DFT results

At the SCAN level, Cu2MnSiSe4 in I-42m shows a magnetic moment of 0.62 Bohr magnetons per atom. According to GGA-PBEsol, HK3Te in Pm-3m, cubic has an atomic volume of 29.5 Å³ per atom. At the MS2 level, ordered CdS0.2Te0.8 in Imm2, orthorhombic (remark: doubtful: it includes the strain energy of another functional's geometry) shows an E_f of -0.43 eV per atom. According to PET-OMat-S (machine-learned potential), CuGeSn in F-43m, cubic has an atomic volume of 20.1 Å³ per atom. According to GGA-PBEsol, Au2CaGa2Sc in P-3m1, trigonal has an atomic volume of 19.6 Å³ per atom. At the HSE06+D3(BJ) level, Hf2Se4TaTe2 in P3m1, trigonal shows an E_f of -1.11 eV per atom. According to optB86b-vdW, In4GaP4Bi in Imm2 has a computed E_gap of 0.00 eV. At the rVV10 level, 3R-niobium(IV) sulfide (under +4.5% shear between [11-20] and [0001]) shows a N(E) within ~0.2 eV of E_F of 0.993 states/eV per atom, an average band velocity magnitude at E_F of 2.083 10⁵ m/s, an E_strain of 1.120 meV atom⁻¹ and a shearing stress of 0.397 GPa. At the PET-OMAD-S (machine-learned potential) level, HMgNSr in R3m, rhombohedral shows a lowest zone-center optical phonon frequency (negative if imaginary) of 188.2 cm⁻¹. At the PET-OMAD-S (machine-learned potential) level, ordered MgSn0.5Si0.5N2 in I-4, tetragonal shows an atomic volume of 12.2 Å³ per atom. At the AK13 level, ordered Sc0.5In0.25Ga0.25N in Amm2, orthorhombic (uniaxial strain ∥ [100]: -3.6%) shows a computed E_gap of 2.16 eV. At the GGA-PBEsol level, chalcopyrite magnesium germanium diarsenide shows a C33 of 67.44 GPa, a C44 of 36.26 GPa, a Poisson's ratio (Hill) of 0.310, a longitudinal sound speed in the polycrystalline material of 4.661 km/s, a transverse sound velocity v_t of the polycrystalline aggregate of 2.445 km/s and a Debye temperature (elastic) of 279.7 K. According to PET-OMat-S+D3(BJ) (machine-learned potential), Li3SbSeS3 in Cm has a Hill shear modulus of 13.79 GPa, a Young's modulus E in the Hill approximation of 36.38 GPa, a maximum zone-centre phonon frequency ω_max of the modelled cell of 416.1 cm⁻¹, an enthalpy of mixing ΔH_mix from the I-42m end members Li3SbS4 and Li3SbSe4 of 0.790 meV atom⁻¹, a Poisson's ratio (Hill) of 0.319 and a longitudinal sound speed in the polycrystalline material of 4.119 km/s. At the HSE06+D3 level, Cu2C4N2H4IBr in P1, triclinic shows an average distance from I to its 3 nearest neighbors of 2.626 angstrom. At the PET-OMAD-S (machine-learned potential) level, Au2Pd2Sn in I4/mmm, tetragonal shows a lowest zone-center optical phonon frequency (negative if imaginary) of 79.86 cm⁻¹. At the MS2 level, CGeSiSn in R3m, rhombohedral shows a N(E) within ~0.2 eV of E_F of 0.025 states/eV per atom. According to GGA-PBEsol, Sc5GaN6 in Pmmm has a compression modulus of 213 GPa. According to GGA-PBEsol, IrRuSc2 in Fm-3m, cubic has a N(E) within ~0.2 eV of E_F of 0.443 states/eV per atom, an average band velocity magnitude at E_F of 7.508 10⁵ m/s, a Hill shear modulus of 79.60 GPa, a Young's modulus E in the Hill approximation of 207.0 GPa, a C11 of 294.1 GPa and a C12 of 112.0 GPa. According to r²SCAN, TaNb2Au6 in R-3m (at 2 GPa) has a length of lattice vector a of 8.036 angstrom, a unit-cell edge length c of 8.212 angstrom, a crystallographic density D_x of 16.80 g/cm³, a mean NN distance of 2.693 angstrom, a shortest Au–neighbor distance in the first coordination shell of 2.676 angstrom and a longest center-to-vertex distance in the Au coordination polyhedron of 3.012 angstrom. At the SevenNet-0+D3(BJ) (machine-learned potential) level, Al2O11Si2Sn2 in P-1, triclinic shows an E_f of -2.36 eV per atom. At the HSE level, Br2Cl4K2Mn in I4/mmm, tetragonal (remark: without LO-TO splitting) shows a highest Γ-point phonon frequency of 358 cm⁻¹. According to GGA-PBEsol, Al3Pt2Sc in P6/mmm, hexagonal has a C33 of 339.8 GPa, a C44 of 76.22 GPa, a Drude plasma energy ħω_p averaged over directions of 4.838 eV, a ħω_p,ab of 4.281 eV, a free-carrier plasma energy in the c direction of 5.794 eV and a direction-averaged ρλ of 13.96 10⁻¹⁶ Ω m². At the DFT-LDA level, GeAs2Te4 in R-3m shows a lowest zone-center optical phonon frequency (negative if imaginary) of -32.12 cm⁻¹. At the GGA-PBEsol level, Cs2LiGaCl6 in P-3m1 shows a compression modulus of 14 GPa. At the HISS level, NaH3N3C3O3Cl in R3m, rhombohedral (under biaxial strain of -2.25% in the (0001) plane) shows a computed smallest direct gap of 7.331 eV. At the SevenNet-l3i5 (machine-learned potential) level, Cl4La4S3Se in Pm, monoclinic shows a transverse sound velocity v_t of the polycrystalline aggregate of 2.064 km/s and a Debye temperature (elastic) of 237.2 K. At the r²SCAN level, ordered HgS0.75Se0.125Te0.125 in R3m, rhombohedral shows an atomic volume of 27.6 Å³ per atom. According to r²SCAN, silicon(IV) sulfide (SiS2) in Pna21, orthorhombic (under biaxial strain of +0.75% in the (001) plane) (remark: without LO-TO splitting) has a highest Γ-point phonon frequency of 570 cm⁻¹. As measured, unstrained SiS2 (bulk chain structure of edge-sharing tetrahedra, Ibam) has a highest zone-centre phonon of 630 cm⁻¹ (Raman). At the HSE level, Br2Cl4Cs2Te in I4/mmm, tetragonal shows a computed smallest direct gap of 3.377 eV, a hole effective mass m_h* harmonically averaged over directions of 1.565 m0, a Hill shear modulus of 4.66 GPa, a Young's modulus E in the Hill approximation of 11.80 GPa, a C11 of 15.42 GPa and a C12 of 4.59 GPa. According to r²SCAN, AsCsNa2 in R-3m, rhombohedral has a m_e* of 0.14 m0. According to HISS+SOC, CuPtB2 in I-4m2 (at 4.5 GPa) has an atomic volume of 12.2 Å³ per atom. According to r²SCAN, AuAlS2 in C2/c (+1.5% biaxial strain in the (001) plane, other dimensions held) has a low-frequency dielectric constant of 12.5.